DFT results

Calculations on La4Cu4O4SSe3 [P4mm] (+1.6% uniaxial strain along [110]) with evGW0@PBEsol yield a calculated band gap of 2.68 eV. With PET-OMAD-S (machine-learned potential), we obtain for orthorhombic Nb3WCN2 [#44] a formation energy of -0.81 eV/atom. With HSE, we obtain for tetragonal Ti3NbRu2 [#123] a calculated band gap of 0.00 eV. With DFT-LDA, we obtain for tetragonal MoB [#141] a density of states within about 0.2 eV of the Fermi level of 0.334 states/eV per atom. Calculations on tetragonal Mn2CoAl3 [#123] with DFT-LDA (remark: doubtful: it relaxed to a cell whose proportions differ from the given one's by over 8%) yield a density of states within about 0.2 eV of the Fermi level of 0.691 states/eV per atom, a spin polarisation near the Fermi level of -59.67 %, a largest spin moment on one atom of 1.711 μB, a magnetocrystalline anisotropy (positive for an easy axis) of 0.104 meV/atom, a magnetocrystalline anisotropy per volume (positive for an easy axis) of 1.430 MJ/m³ and an orbital moment of the most magnetic element of 0.060 μB. With GGA-PBEsol, we obtain for hexagonal Zr6AlSi [#187] a volume of 19.7 Å³/atom. Calculations on ZnWO4 [P2/c] (+2% biaxial strain in the (010) plane, other dimensions held) with HSE (remark: doubtful: two programs disagree under PBEsol) yield an energy relative to the unstrained cell of 9.567 meV/atom. Calculations on orthorhombic Ti3C2N [#71] with r²SCAN yield a lattice constant a of 3.040 Å, a lattice constant b of 4.294 Å, a lattice constant c of 9.133 Å, a density of 5.059 g/cm³ and a mean distance to the nearest neighbour of 2.144 Å. Calculations on V2RhCo [P4/mmm] (on the lattice of V2RhPt) with HISS yield a density of states within about 0.2 eV of the Fermi level of 0.821 states/eV per atom and a mean Fermi velocity of 4.577 10⁵ m/s. With r2SCAN+D3(BJ), we obtain for H4GeNI3 [R3] (remark: doubtful: it relaxed to a cell whose proportions differ from the given one's by over 8%) a hole mass (harmonic mean over directions) of 0.171 m_e and a median energy of the optical transitions of 3.841 eV. With MEAM (force field), we obtain for CoPt3 [Pm-3m] (+1% biaxial strain in the (110) plane) a volume of 14.5 Å³/atom. As measured, unstrained CoPt3 (Pm-3m) has a volume of 14.06 Å³/atom (diffraction). With GGA-PBEsol, we obtain for cubic Zr4IrRh3As4 [#215] a calculated smallest direct gap of 1.161 eV. Calculations on monoclinic ScHf2VC4 [#10] (-1.5% equibiaxial strain in (010)) with GGA-PBEsol yield a volume of 11.0 Å³/atom. Calculations on rhombohedral ScPd2Ga4 [#166] ([11-20] axis strained uniaxially by -2%) with r²SCAN yield a volume of 16.6 Å³/atom. Calculations on ScCuAlSn [Pmmm] with HSE12s yield a density of states within about 0.2 eV of the Fermi level of 0.251 states/eV per atom, a mean Fermi velocity of 9.068 10⁵ m/s, a shear modulus (Hill average) of 56.29 GPa, a Young's modulus (Hill average) of 138.6 GPa, a Poisson's ratio (Hill average) of 0.231 and a longitudinal speed of sound in a polycrystal of 5.255 km/s. Calculations on rhombohedral ScRh4Ga3 [#166] with HISS yield a volume of 13.9 Å³/atom. With vdW-DF-C09, we obtain for rhombohedral ZnIn2GeO6 [#146] an electron effective mass of 0.18 m_e. With GGA-PBEsol, we obtain for tetragonal Zr8NiPdGa2 [#89] a volume of 19.2 Å³/atom. With DFT-LDA, we obtain for monoclinic C5H5Cl3Ti [#11] (at a pressure of 1.5 GPa) (remark: doubtful: the cell may not be fully relaxed) an electron effective mass of 3.31 m_e. With SevenNet-l3i5 (machine-learned potential), we obtain for cubic Mo4CoRh [#216] (remark: without LO-TO splitting) a highest zone-center phonon of 386 cm-1. Calculations on monoclinic C6H5NS3 [#11] (at a pressure of 1 GPa) with HSE06+D3(BJ) yield an electron effective mass of 1.57 m_e. With r²SCAN, we obtain for rhombohedral CoCu [#166] (remark: doubtful: it includes the strain energy of another functional's geometry) an energy relative to the Amm2 structure of 0.83 meV/atom. Calculations on hexagonal KCoBr3 [#194] (AFM stacking of FM (0001) layers) with r²SCAN yield a volume of 28.5 Å³/atom. Calculations on tetragonal Zr5Ir4Co [#123] with SevenNet-l3i5 (machine-learned potential) yield a volume of 17.7 Å³/atom. With HSE, we obtain for tetragonal Pd2AgGe [#123] a calculated band gap of 0.00 eV. Calculations on triclinic C4H5IN2O [#2] (at a pressure of 2 GPa) with PBEsol+D3 yield a hole mass (harmonic mean over directions) of 2.453 m_e. Calculations on hexagonal RhCo6Pt [#187] with DFT-LDA yield a magnetic moment of 1.38 μB/atom. Calculations on orthorhombic Sn [#63] (-3% equibiaxial strain in (001)) with GGA-PBEsol yield a volume of 36.3 Å³/atom. In the lab, unstrained Sn (I41/amd) shows a volume of 27.05 Å³/atom (diffraction). Calculations on Ba2LaIrO6 [C2/m] (-0.5% biaxial strain in the (001) plane) with r²SCAN yield a density of states within about 0.2 eV of the Fermi level of 0.352 states/eV per atom, a spin polarisation near the Fermi level of -100 %, a largest spin moment on one atom of 1.199 μB, an energy relative to the unstrained cell of 0.426 meV/atom and a mean in-plane stress, positive in tension of -0.729 GPa. Calculations on orthorhombic Pt3Ag7 [#38] with optPBE-vdW yield a density of states within about 0.2 eV of the Fermi level of 0.386 states/eV per atom. With GGA-PBEsol, we obtain for tetragonal NbCo4Ti5 [#123] a formation energy of -0.32 eV/atom. With PET-OMat-S (machine-learned potential), we obtain for tetragonal Sc2Cu2Ga [#127] ([110] axis strained uniaxially by +2.4%) a volume of 17.2 Å³/atom.